GaHf5N8 [F-43m] by GGA-PBEsol (remark: the magnetic order is undecided) => max. atomic moment 0.06 Bohr magnetons, net magnetization 0.03 T, absolute spin polarisation at the Fermi level 19 %
Sc3ZnAl7Ge [P-1] by r2SCAN meta-GGA => r2SCAN electron-phonon resistivity at 300 K in the lowest-resistivity direction 10.83 μΩ·cm, maximum-to-minimum directional resistivity ratio from the r²SCAN functional 1.11, r2SCAN electron-phonon resistivity at 77 K in the Ziman approximation 1.16 μΩ·cm, temperature coefficient of the phonon-limited resistivity at 300 K in r2SCAN 0.394 % per K, Drude momentum relaxation time at T = 300 K calculated with r²SCAN 15.3 fs, Drude plasma frequency calculated with r2SCAN 5.30 eV
Bi2FeCrO6 [R3], wavelength: 193 by HSE06 with independent particles => HSE06 absorption coefficient at 193 nm 87.85 per μm, independent-particle optical dielectric constant from the HSE06 band structure 5.80
La5Bi2O6 [I4/mmm] by r2SCAN meta-GGA => bulk modulus 53 GPa
FrNb3O8 [P2_1/m] by HSE06 hybrid DFT => volume 17.9 Å³/atom
La3Ni3Si7 [Amm2], (102) surface, no spin by r2SCAN meta-GGA => surface energy 1.37 J/m2
cubic La2O3 [Ia-3] by HSE06 hybrid DFT => volume 18.3 Å³/atom; vs observed: volume 18.62 Å³/atom (diffraction)
AgCl [P4/nmm] by r2SCAN+rVV10 => ΔEf -0.63 eV/atom; vs observed: AgCl (Fm-3m): formation enthalpy -127 kJ/mol (298 K)
post-titanite CaGe2O5 by r2SCAN meta-GGA => bulk modulus 167 GPa
α-NdB3O6 by GGA-PBEsol => calculated density 4.50 g/cm^3
LiIn3GaP3TeS [P2] by HSE06 hybrid DFT => theoretical band-gap energy 1.77 eV
Tl2Ag2TeS [P2_1/m], (010) slab by r2SCAN+rVV10 => surface energy 0.44 J/m2
Zn4Sn3O10 [Pmn21] by r2SCAN meta-GGA => net magnetization 0.00 μB per atom
Al4Zr3O12 [P4/nbm], temperature: 300 by r2SCAN meta-GGA => c-axis lattice thermal conductivity at 300 K from the Boltzmann transport equation with r2SCAN 7.23 W m-1 K-1
MgIn [P4/mmm] by r2SCAN+rVV10 => shear modulus of elasticity 21 GPa, E-modulus 56 GPa
Na2CuTiO4 [P-1] by r2SCAN meta-GGA => min ω_opt(Γ) 115 cm^-1